Benchmark for scheelite-type YCrO4

Lattice constant a. Calculations give 4.984 Å with GGA-PBEsol and 5.039 Å with GGA-PBE. Measurements give 5 Å (synchrotron powder XRD).

Bulk modulus. Calculations give 156 GPa with r2SCAN+U and 155 GPa with r²SCAN. Experiment gives 151 GPa (powder, XRD in diamond-anvil cell).

Lattice constant c. Calculations give 11.33 Å with GGA-PBE and 11.15 Å with GGA-PBEsol. Measurements give 11.259 Å (synchrotron powder XRD).

Néel temperature. Calculations give 6.3 K with r2SCAN+U. In the lab it is 18.5 K.